Simulation summary

compound; space group; case; functional; remark; result; observed
tetragonal PbZn4Se5; I4/mmm, no. 139; -; rev-vdW-DF2; -; density of states within about 0.2 eV of the Fermi level 0.200 states/eV per atom; -
KLiSe; P4/nmm; -0.8% uniaxial strain along [100]; PBE+D4; -; computed band gap 2.64 eV; -
TiTaNbO6; C2/m; -; SevenNet-0 (machine-learned potential); -; bulk modulus 198 GPa; -
orthorhombic Ti3HfCN3; Amm2, no. 38; -; vdW-DF-C09; -; volume 10.2 Å³/atom; -
hexagonal ordered Sn0.5Ge0.5; P63mc, no. 186; ε_[0001] = -2.4%, uniaxial; PBEsol; -; volume 28.1 Å³/atom; -
MoSTe; -; isolated sheet; PBEsol+D3(BJ); doubtful; ionization potential 5.99 eV; -
BiSb3Se2Te4; R3m; -3% biaxial strain in the (0001) plane; PBE+D3(BJ); -; "lattice constant c 60.76 Å; density 7.037 g/cm³; mean distance to the nearest neighbour 2.976 Å; shortest distance from Bi to its first shell of neighbours 3.016 Å; longest distance from Bi to its first shell of neighbours 3.049 Å; strain normal to the (0001) plane 3.285 %"; -
trigonal ZrSiC2; P3m1, no. 156; +2% equibiaxial strain in (0001); PBEsol; -; volume 13.5 Å³/atom; -
hexagonal silicon dioxide (SiO2); P6222, no. 180; ε_[0001] = +3%, uniaxial; PBEsol; -; "energy relative to the unstrained cell 3.783 meV/atom; uniaxial stress, positive in tension 3.024 GPa"; -
orthorhombic Nb3HfO8; Immm, no. 71; -; MACE-MPA-0 (machine-learned potential); -; "shear modulus (Hill average) 79.12 GPa; Young's modulus (Hill average) 212.1 GPa; highest zone-centre vibration of the computed cell 671.2 cm⁻¹; energy relative to the Cmmm order -7.187 meV/atom; Poisson's ratio (Hill average) 0.341; longitudinal speed of sound in a polycrystal 7.085 km/s"; -
hexagonal close-packed ruthenium metal; -; -2.4% equibiaxial strain in (11-20); PBEsol; -; "lattice constant a 2.655 Å; lattice constant c 4.141 Å; density 13.01 g/cm³; mean distance to the nearest neighbour 2.576 Å; shortest distance from Ru to its first shell of neighbours 2.576 Å; longest distance from Ru to its first shell of neighbours 2.738 Å"; "unstrained Ru (P63/mmc): a = 2.71 Å (surface lattice constant of (0001)); unstrained Ru (hcp, P63/mmc): density 12.2 g/cm³ (293 K)"
trigonal FeCoNi; P3m1, no. 156; ε_[0001] = +1%, uniaxial; PBEsol; -; computed band gap 0.00 eV; -
tetragonal ordered Sn0.5Ge0.5C7; P-4m2, no. 115; -; PBE0@PBE; -; computed band gap 3.39 eV; -
monoclinic ordered Hf0.75Zr0.25Se2; C2/m, no. 12; -; r2SCAN+D3(BJ); -; computed smallest direct gap 0.932 eV; -
monoclinic bismuth antimonide (BiSb); P2/c, no. 13; -; vdW-DF-cx; -; computed band gap 0.00 eV; -
trigonal ScCu2GaO4; P-3m1, no. 164; +3% (0001) biaxial strain, out-of-plane dimension fixed; PBE; -; "mean distance to the nearest neighbour 1.928 Å; shortest distance from Ga to its first shell of neighbours 2.101 Å; longest distance from Ga to its first shell of neighbours 2.101 Å"; -
Mn; I4/mmm; -; PBE; -; computed band gap 0.00 eV; Mn (phase not stated): band gap 0 eV (a metal, no gap)
hexagonal diamond Sn; P63/mmc; -; PBEsol; -; volume 34.9 Å³/atom; Sn (I41/amd): volume 27.05 Å³/atom (diffraction)
monoclinic ordered Ge0.75Si1.25C; Pm, no. 6; +1.6% equibiaxial strain in (100); PET-OMAD-S (machine-learned potential); -; volume 13.6 Å³/atom; -
Sn3Se5S; -; sheet, +3% biaxial strain in its plane; r2SCAN+rVV10; doubtful; electron affinity 5.33 eV; -
rhombohedral Co2Au3; R-3m, no. 166; -; PBE; -; "density of states within about 0.2 eV of the Fermi level 1.104 states/eV per atom; spin polarisation near the Fermi level -73.94 %; largest spin moment on one atom 1.894 μB"; -
cubic MnCoNiSi; F-43m, no. 216; -; PBE; without LO-TO splitting; highest zone-center phonon 288 cm-1; -
monoclinic ordered ZnGa0.5Al1.5O4; Cm, no. 8; -; PBEsol; -; electron effective mass 0.30 m_e; -
orthorhombic ordered Ga0.75Al0.25P0.75Sb0.25; Amm2, no. 38; -; PBE; -; formation energy -0.31 eV/atom; -